Computed values

| Crystal | Space group | Case | expt. | Method | Remark | Result |
|---|---|---|---|---|---|---|
| ordered In₀.₇₅Ga₀.₂₅N | #6 | under uniaxial strain of +0.8% in the [010] direction | - | GFN1-xTB (tight binding) | - | elastic strain energy 0.304 meV/atom; axial stress under uniaxial loading (tensile positive) 0.742 GPa |
| Br3 La3 Mn1 | #221 | non-spin-polarized | - | GGA-PBEsol | - | density of states within about 0.4 eV of the Fermi energy 0.871 states/eV per atom; total energy relative to the ferromagnetically initialized calculation 202.8 meV per Mn atom |
| Ga2 In1 P3 | #8 | under uniaxial strain of +2.25% in the [100] direction | - | LDA | - | me* 0.09 m_0 |
| Hf2TiN3 | C2/m | - | - | GGA-PBE | - | density of states within about 0.4 eV of the Fermi energy 0.365 states/eV per atom |
| NiCl2 | P-3m1 | at 3 GPa | NiCl2 (phase not stated) at ambient pressure: band gap = 4.7 eV (charge-transfer gap) | LDA | - | calculated VBM–CBM gap 0.5 eV |
| Al2 As3 Ga1 | #119 | under uniaxial strain of +2% in the [001] direction | - | GGA-PBEsol | without LO-TO splitting | highest Γ-point phonon frequency 384 cm^-1 |
| LaGa2 | P6/mmm | - | volume = 23.79 Å³/atom (diffraction) | GGA-PBE | - | atomic volume 24 Å3/atom |
| monoclinic hafnium oxide | - | +5.4% shear deformation between [001] and [010] | unstrained HfO2 (monoclinic, P21/c): smallest direct gap = 5.61 eV (powder, 300 K, diffuse reflectance) | PBE0@PBE | - | calculated minimum direct band gap 6.714 eV |
| Sn3Ge2SiN8 | Pm | +2% biaxial strain in the (001) plane, other dimensions held | - | r²SCAN | doubtful | elastic strain energy 11.79 meV/atom |
| ordered W₀.₅Mo₀.₅S₂ | - | atomically thin sheet, uniaxial ε = +0.8% along the shortest lattice translation | - | GGA-PBEsol | - | conduction band minimum below the vacuum level 4.1 eV |
| Br1 Nb1 Sb1 | #160 | - | - | PBE+D3(BJ) | - | density of states within about 0.2 eV of the Fermi energy 0.621 states/eV per atom; average electron speed at the Fermi level 3.685 10⁵ m/s |
| Cd1 Mo2 O8 Zn1 | #3 | ε_biax = +1.6% in the (100) plane | - | PET-OMat-S (machine-learned potential) | - | atomic volume 12 Å3/atom |
| sodium niobate | #38 | - | NaNbO3 (Pbcm): volume = 11.88 Å³/atom (diffraction) | SevenNet-l3i5 (machine-learned potential) | - | atomic volume 13 Å3/atom |
| CoNiSi2Sb2 | R3m | - | - | MACE-MPA-0 (machine-learned potential) | - | Voigt–Reuss–Hill shear modulus 25.42 GPa; Young's modulus E in the Hill approximation 71.16 GPa; c11 151.0 GPa; c12 97.03 GPa; c13 107.5 GPa; c33 137.6 GPa |
| As1 Ga3 In1 P3 | #8 | - | - | GGA-PBEsol | - | formation energy -0.3 eV per atom |
| Ge5Sn3 | P3m1 | - | - | RPBE | doubtful: it includes the strain energy of another functional's geometry | formation energy 0.1 eV per atom |